* Th in Fm-3m, (110) surface, 5.3 Å film: WC (remark: doubtful: it includes the strain energy of another functional's geometry) surface energy 1.43 J/m2
* RhCo in P63/mmc, (10-10) surface, 6.8 Å film: MACE-MPA-0 (machine-learned potential) surface energy 1.95 J/m2
* GeO4Sn in P21/c, (001)-oriented surface, film 7.4 angstroms in thickness: PBEsol surface energy 1.50 J/m2
* AlInO6Zn3 in R3m, neutral point defect O_i, 33-atom simulation cell, with respect to the elemental phases: MACE-MPA-0+D3(BJ) (machine-learned potential) defect formation energy 1.54 eV
* Al6Ga in R-3m: PBEsol density of states within about 0.4 eV of the Fermi level 0.363 states/eV per atom
* Heusler Cu2InSc in Fm-3m, (110)-oriented surface, film 4.5 angstroms in thickness: PBEsol surface energy 1.48 J/m2
* B11 AgTi, (110)-oriented surface, film 4.1 angstroms in thickness: PBEsol surface energy 1.75 J/m2
* sodium tellurite (Na2TeO3) in P-3: PBEsol volume 15.0 Å³/atom; vs measured: Na2TeO3 (P21/c): volume 14.67 Å³/atom (diffraction)